Calculated properties

Q: What does r2SCAN give for hafnium tin carbide (Hf$_{3}$SnC$_{2}$) in P6$_{3}$/mmc?
A: The net spin moment is 0.00 μ_B/atom.

Q: What does r2SCAN give for the (201) face of CuSbS in Pnma?
A: The WF is 4.62 eV.

Q: What does RPBE give for the (012) face of nickel palladium germanide (Ni$_{3}$PdGe$_{4}$) in P2$_{1}$/m (remark: on (012), O next to Ge, H to Ni)?
A: The activation barrier E$_{a}$ for dissociating gaseous H$_{2}$O on the surface, calculated with the RPBE functional is 0.98 eV, the RPBE transition-state energy for H$_{2}$O dissociation is 0.982 eV and the final-state energy E$_{FS}$ for H$_{2}$O dissociation (adjacent fragments, RPBE) is 0.02 eV.

Q: What does r2SCAN+rVV10 give for CaGe$_{2}$Cl$_{6}$ in P2$_{1}$/c?
A: The V/N is 27.2 Å^3/atom.

Q: What does r2SCAN+rVV10 give for NiGa$_{31}$Sb$_{24}$As$_{8}$ in Cm (remark: the magnetic order is undecided)?
A: The maximum local magnetic moment is 0.87 Bohr magnetons, the saturation magnetisation μ_0M_s is 0.01 T, the absolute spin polarisation at the Fermi level is 38 % and the FM stabilisation energy against the most favourable competing order is 0.0 meV per magnetic atom.

Task: estimate the r2SCAN result for Y3ZrN4 in Cmmm.
Answer: net spin moment 0.00 μ_B/atom

Task: estimate the an independent-particle absorption spectrum with spin-orbit coupling (r2SCAN, with HSE06's shift) result for lead zinc titanium oxide (Pb$_{7}$ZnTi$_{8}$O$_{24}$) in Pm$\bar{3}$m (gap: HSE06, wavelength: 589, thickness: 500).
Answer: calculated absorption onset relative to the band gap with spin–orbit coupling 0.65 eV, refractive index n at 589 nm (with SOC) 2.83 and double refraction at a wavelength of 589 nm with spin-orbit effects included 0.000

Q: What does r2SCAN give for intermetallic Hf$_{2}$RhIn in P4/mmm (remark: the magnetic order is undecided)?
A: The maximum local magnetic moment is 0.16 Bohr magnetons, the saturation magnetisation μ_0M_s is 0.09 T, the absolute spin polarisation at the Fermi level is 4 % and the FM stabilisation energy against the most favourable competing order is 3 meV per magnetic atom.

Q: What does r2SCAN give for titanium oxysulfate (TiO(SO$_{4}$)) in Pna2$_{1}$?
A: The theoretical density is 2.85 g cm⁻³ and the E$_{coh}$ is 5.34 eV/atom.
Measurements on TiO(SO4) (phase not stated) find a density of 2.96 g/cm³.

Q: What does HSE06 give for zinc tantalum nitride (Zn$_{2}$TaN$_{3}$) in Cmc2$_{1}$ (NM calculation)?
A: The calculated band gap is 3.40 eV.
In the lab, Zn2TaN3 (alloy, P63mc) shows a band gap of 2.4 eV (film, UV-Vis absorption).

Q: What does r2SCAN give for CsCl-type MgPd in Pm$\bar{3}$m?
A: The net spin moment is 0.00 μ_B/atom.

Task: estimate the HSE06 result for magnesium metagermanate ilmenite (remark: or more).
Answer: min[E$_{CB2}$(k) − E$_{CB1}$(k)] for k near the CBM (HSE06) 3 eV

Task: estimate the r2SCAN result for rock salt gallium telluride in Fm$\bar{3}$m.
Answer: energy cost of the most favourable interchange of two atoms of different species 1.44 eV

Q: What does r2SCAN+rVV10 give for the (110) face of Y$_{2}$BC$_{2}$ in I4/mmm?
A: The WF is 2.61 eV.

Q: What does r2SCAN+rVV10 give for CaAs2O6 in P-31m?
A: The electron effective mass for density of states calculations is 0.48 m0, the hole DOS mass is 17.35 m0, the minimum CB to CB+1 separation ΔE$_{min}$ around the CBM is 1.61 eV, the minimum directional electron effective mass is 0.43 m0, the heaviest principal electron mass is 0.66 m0 and the energy separation between the CBM and the opposite-spin conduction band edge is 0.00 eV.

Q: What does r2SCAN give for the (100) face of zinc blende ZnSe in F$\bar{4}$3m?
A: The γ$_{surf}$ is 0.59 J/m².
Experiment gives ZnSe (F-43m) a surface energy of 0.6 J/m² ((110) face, fracture energy, fracture experiments).

Task: estimate the the study of adsorption in the RPA (on RPBE's orbitals and r2SCAN's structures) result for the (110) face of aluminum bismuth antimonide (Al$_{2}$BiSb) in I$\bar{4}$2d (sites: 1).
Answer: S adsorption energy (RPA) -0.62 eV

Q: What does r2SCAN+rVV10 give for Na6ScTa3Si6O24 in P1?
A: The bulk modulus is 105 GPa.

Q: What does r2SCAN give for strontium cobalt germanide (SrCo$_{2}$Ge$_{2}$) in I4/mmm?
A: The maximum local magnetic moment is 1.34 Bohr magnetons, the saturation magnetisation μ_0M_s is 0.00 T, the absolute spin polarisation at the Fermi level is 0.00 % and the FM stabilisation energy against the most favourable competing order is -31 meV per magnetic atom.

Task: estimate the r2SCAN result for the (10$\bar{1}$4) face of mu-W$_{6}$Fe$_{7}$.
Answer: WF 4.36 eV

Task: estimate the HSE06 result for zirconium oxysulfide (ZrOS) in P2$_{1}$3.
Answer: calculated band gap 3.54 eV

Task: estimate the r2SCANh result for L12 Pt$_{3}$Zn.
Answer: calculated band gap 0.00 eV

Q: What does r2SCAN+U give for the (11$\bar{1}$) face of Cu$_{5}$O$_{2}$(PO$_{4}$)$_{2}$ in P$\bar{1}$?
A: The γ$_{surf}$ is 0.87 J/m².

Task: estimate the r2SCAN result for purple plague (AuAl$_{2}$) in Fm$\bar{3}$m.
Answer: shear modulus μ 43 GPa and elastic modulus (E) 114 GPa

Task: estimate the r2SCANh result for La$_{7}$ScInAl$_{7}$O$_{24}$ in Cm (NM calculation).
Answer: calculated band gap 4.77 eV

Task: estimate the PBEsol result for the (201) face of eta2-CuAl.
Answer: γ$_{surf}$ 1.61 J/m²

Task: estimate the band alignment in G0W0 (on r2SCAN's bands) result for the (110) surface of GeTe2 in Fdd2 (against: water) (remark: from the mean of two unlike faces).
Answer: quasiparticle ionisation energy (IE) from G_0W_0 6.04 eV, EA (G0W0) 4.57 eV, height of the G0W0 conduction band minimum above the proton reduction level at pH 7 -0.54 eV, G0W0 driving force for oxygen evolution at pH 7 0.79 eV and lesser of the hydrogen and oxygen evolution margins in neutral water from single-shot GW -0.54 eV

Q: What does r2SCAN+U give for Ni$_{8}$InB$_{15}$O$_{32}$ in P1?
A: The shear modulus μ is 102 GPa and the elastic modulus (E) is 260 GPa.

Q: What does r2SCAN give for intermetallic RhPd in R$\bar{3}$m?
A: The shear modulus μ is 86 GPa and the elastic modulus (E) is 229 GPa.

Q: What does r2SCAN give for copper mercury indium sulfide (Cu$_{2}$HgIn$_{2}$S$_{5}$) in Cm?
A: The theoretical density is 5.39 g cm⁻³, the energy relative to competing phases is 13 meV/atom, the E$_{coh}$ is 3.32 eV/atom and the DOS at the Fermi level is 0.00 per eV per atom.

Task: estimate the r2SCAN result for CdAlAsTe in R3m.
Answer: V/N 28.2 Å^3/atom

Task: estimate the r2SCAN result for intermetallic Ni$_{3}$Ga$_{7}$ in Im$\bar{3}$m.
Answer: energy cost of the most favourable interchange of two atoms of different species 1.71 eV